First-principles data

Compound, Symmetry, System, Theory, Volume [Å³ per atom], lab value
NaB6C, "Amm2, orthorhombic", +1% equibiaxial strain in (001), GGA-PBEsol, 8.1, -
MnO3Cl, "Cmc2_1, orthorhombic", pressurized to 4 GPa, rVV10, 14.3, -
SiH4, "I-43m, cubic", -, MACE-MPA-0+D3(BJ) (machine-learned potential), 12.3, -
Mg2AgGaTe3Se, "Cm, monoclinic", "Cm chemical order, 50% hetero-pairs", r²SCAN, 30.5, -
ordered PtS1.6Se0.4, "P-3m1, trigonal", -, r²SCAN+D3(BJ), 19.0, -
Rb2SrCdSb2, "P-4m2, tetragonal", -, GGA-PBEsol, 37.6, -
NbS, P-6m2, -2% biaxial strain in the (10-10) plane, BEEF-vdW, 15.4, unstrained NbS (P-6m2): volume 15.55 Å³/atom (diffraction)
Pd4Se, "P-42_1c, tetragonal", -, GGA-PBEsol, 15.4, -